[PBEsol] Ti2MnTe6, neutral Mn-on-Te antisite (next to 2 Mn and 1 Ti) in a sheet, 27-atom cell: density of states within about 0.4 eV of the Fermi level = 0.619 states/eV per atom, spin polarisation near the Fermi level = -21.77 %, net spin moment of the cell = 10.72 μB, largest spin moment on one atom = 3.475 μB
[r²SCAN+rVV10] Al2Cu8NiRu [P3m1], substitutional gold on the nickel site (Au_Ni), 1/4 substitution: density of states within about 0.4 eV of the Fermi level = 0.497 states/eV per atom
[PBEsol] Al3Ag2La2 [C2/m], substitutional nickel on the aluminum site (Ni_Al) (5-fold site), 1/12 substitution: substitution energy = 0.33 eV
[PBEsol+DMFT] CoFeSi [P-62m], substitutional nickel on the cobalt site (Ni_Co), 1/9 substitution: largest lasting moment of a d shell in the paramagnet = 1.718 μB, largest instantaneous moment of a d shell = 2.228 μB
[HSE06] VTaO5(100) surface [P4/n], film 13.6 angstroms in thickness: electron affinity = 5.32 eV
[MACE-MPA-0 (machine-learned potential)] MnSc2S4 [C2/m], substitutional arsenic on the sulfur site (As_S) (4-fold site), 1/16 substitution: substitution energy = 2.18 eV
[PBEsol] MoTi2Si2 [P4/mbm]: density of states within about 0.4 eV of the Fermi level = 0.509 states/eV per atom
[HSE06] ordered Hg0.5Zn0.5Te [Pna2_1], neutral mercury vacancy (V_Hg), 32-atom supercell, referenced to the pure elements (remark: doubtful: it includes the strain energy of another functional's geometry): defect formation energy = 2.50 eV
[r2SCAN] AlTl2NaF6(110) surface [Fm-3m], film 5.9 angstroms in thickness: electron affinity = 2.41 eV
[r2SCAN] SnCdPb2Se4(11-20) surface [R3m], film 10.5 angstroms in thickness: ionization potential = 4.83 eV
[PBEsol] Sn2Pd9Pt [P4/mmm], substitutional indium on the tin site (In_Sn), 1/4 substitution: substitution energy = 0.21 eV
[HISS] Ti6CN2O3 [P-1], neutral titanium vacancy (V_Ti) (next to 1 C, 2 N and 3 O), 36 atoms/cell: density of states within about 0.4 eV of the Fermi level = 0.249 states/eV per atom
[PBEsol] Ru3NbSi2 [P4/mmm], substitutional tantalum on the niobium site (Ta_Nb), 1/4 substitution: density of states within about 0.4 eV of the Fermi level = 0.529 states/eV per atom
[PBEsol] Mn2YPN(100) surface [Cmcm], film 7.1 angstroms in thickness: density of states within about 0.2 eV of the Fermi level = 0.773 states/eV per atom, spin polarisation near the Fermi level = -32.63 %, largest spin moment on one atom = 1.836 μB
[r2SCAN] cobalt(II) selenide, two-dimensional crystal: calculated gap between filled and empty levels = 0.000 eV
[HSE06+D3(BJ)] Mo2S3Se [P-6m2], Br substituting for S (site 3 of 3), 1 in 18: calculated widest gap near the Fermi level = 0.445 eV, calculated gap between filled and empty levels = 0.000 eV, net spin moment of the cell = 1 μB, largest spin moment on one atom = 0.251 μB [lab value: Mo2S3Se (alloy, P63/mmc): optical gap = 1.79 eV (1 layer, photoluminescence)]